DFT results

According to GGA-PBE, Pt$_{3}$Ni$_{6}$Cu$_{3}$C$_{5}$ (P-62m) has a net magnetization of 0.00 μB/atom. According to r²SCAN, MnGa$_{4}$O$_{7}$ (Cmcm) has a net magnetization of 0.42 μB/atom. According to DFT-LDA, WCo7 (P4/mmm) has a net magnetization of 0.95 μB/atom. At the GGA-PBEsol level, ilmenite-type MnGeO3 (R-3) (+2% uniaxial strain along [0001]) shows a net magnetization of 0.00 μB/atom. At the TPSS level, LiMnO$_{2}$ (P2/c) (at p = 6 GPa) shows a net magnetization of 0.00 μB/atom. According to GGA-PBEsol, DyNbS$_{4}$ (I-4m2) has a net magnetization of 0.84 μB/atom. According to DFT-LDA, spinel Mg$_{2}$VO$_{4}$ (spins antiparallel between neighbouring (001) planes) has a net magnetization of 0.00 μB/atom. At the PBE+U level, Cu$_{2}$CrP$_{2}$O$_{8}$ (P-1) shows a net magnetization of 0.00 μB/atom. According to vdW-DF2, CoCu$_{3}$ (R-3m) ((11-20) biaxial strain, ε$_{∥}$ = -4.5%, ε$_{⊥}$ = 0) has a net magnetization of 0.39 μB/atom. According to DFT-LDA, NbVSe$_{4}$ (P-6m2) (using the NbVS$_{4}$ cell parameters) has a net magnetization of 0.06 μB/atom. At the DFT-LDA level, Fe$_{2}$Ag$_{4}$GaSi (R-3m) shows a net magnetization of 0.77 μB/atom. At the GGA-PBEsol level, Cu2As2O7 (C2/m) shows a net magnetization of 0.16 μB/atom. According to GGA-PBE, EuPdAgAs2 (P4/nmm) has a net magnetization of 1.36 μB/atom. At the GGA-PBEsol level, CoAu2Cu (C2/m) (+2.25% shear strain between [100] and [010]) shows a net magnetization of 0.44 μB/atom. According to PBE+U, Ca$_{4}$Fe$_{9}$O$_{17}$ (C2) has a net magnetization of 0.47 μB/atom. At the r²SCAN level, Cs$_{2}$MnTe$_{2}$ (Ibam) shows a net magnetization of 1.00 μB/atom. According to r²SCAN, pseudobrookite Fe$_{2}$TiO$_{5}$ has a net magnetization of 0.00 μB/atom. According to GGA-PBE, Ni$_{3}$Fe (R-3m) has a net magnetization of 1.08 μB/atom. In experiments on Ni3Fe (Cu3Au type, Pm-3m), the saturation moment per atom is 1.2 μB (ordered, approximate). At the vdW-DF-C09 level, PbTi2ZrO6 (R32) shows a net magnetization of 0.15 μB/atom. According to r²SCAN, CuIn$_{2}$GeO$_{6}$ (P-6m2) has a net magnetization of 0.12 μB/atom. According to GGA-PBEsol, MnSe (Cmc2$_{1}$) (uniaxial [010] strain of +2%) has a net magnetization of 0.00 μB/atom. According to GGA-PBE, cubic perovskite BaRuO3 (Pm-3m) (+1% uniaxial strain along [111]) (remark: doubtful) has a net magnetization of 0.33 μB/atom. As measured, unstrained BaRuO3 (3C cubic perovskite, Pm-3m) has a saturation moment per atom of 0.16 μB. At the GGA-PBEsol level, Co3Pd2 (I4/mmm) (spins alternating (110) planes) shows a net magnetization of 0.00 μB/atom. According to GGA-PBEsol, L10 PtFe (P4/mmm) (at 6 GPa) has a net magnetization of 0.00 μB/atom. In the lab, PtFe (P4/mmm) at ambient pressure shows a net moment of 1.7 μB/atom.